Simulation summary

At the GGA-PBE level, CsNbCl₆ (cesium niobium chloride) (R3̄) shows an atomic volume of 33.7 Å³/atom.
At the r²SCAN+rVV10 level, Be1 F1 H1 (C2/m) shows an atomic volume of 10.6 Å³/atom.
When K3Au5Tl (Imma) is measured, the volume is 25.82 Å³/atom (293 K, diffraction). According to r²SCAN, K₃Au₅Tl intermetallic (Imma) has an atomic volume of 26.4 Å³/atom.
At the r²SCAN level, SrSc₂ThO₆ (strontium scandium thorium oxide) (I4̄2m) shows an atomic volume of 13.1 Å³/atom.
According to r²SCAN, MgRhGa intermetallic (P4/nmm) has an atomic volume of 17.4 Å³/atom.
According to GGA-PBE, ScTaCrB₆ (scandium tantalum chromium boride) (Pmma) has an atomic volume of 9.1 Å³/atom.
According to r²SCAN, CuFe₂O₄ (copper iron oxide) (Cm) has an atomic volume of 10.5 Å³/atom.
Experiment gives Bi2 Cl1 Nd1 O4 (P4/mmm) a volume of 17.16 Å³/atom (diffraction). According to r²SCAN+rVV10, Bi2 Cl1 Nd1 O4 (P4/mmm) has an atomic volume of 17.2 Å³/atom.
According to r²SCAN, TmMg5Tl3 (Amm2) has an atomic volume of 23.6 Å³/atom.
According to r²SCAN, Co₅Se₆ (cobalt selenide) (R3̄) has an atomic volume of 16.2 Å³/atom.
According to r²SCAN+U, K2CrOF5 (Cmcm) has an atomic volume of 15.0 Å³/atom.
In the lab, As1 Fe1 H1 Li1 O5 (P-1) shows a volume of 10.33 Å³/atom (120 K, diffraction). At the r²SCAN+rVV10 level, As1 Fe1 H1 Li1 O5 (P1̄) shows an atomic volume of 10.2 Å³/atom.
At the GGA-PBE level, Gd4O4Se3 (Amm2) shows an atomic volume of 18.9 Å³/atom.
At the r²SCAN level, RbTlAlF₅ (rubidium thallium aluminum fluoride) (P6̄m2) shows an atomic volume of 17.8 Å³/atom.
Experiment gives CoMoTeO6 (P21212) a volume of 13.04 Å³/atom (298 K, diffraction). At the r²SCAN+U+rVV10 level, CoMoTeO6 (P21212) shows an atomic volume of 12.8 Å³/atom.
Measurements on NbTe2 (C2/m) find a volume of 26.20 Å³/atom (diffraction). At the r²SCAN+rVV10 level, 2H-NbTe₂ shows an atomic volume of 27.4 Å³/atom.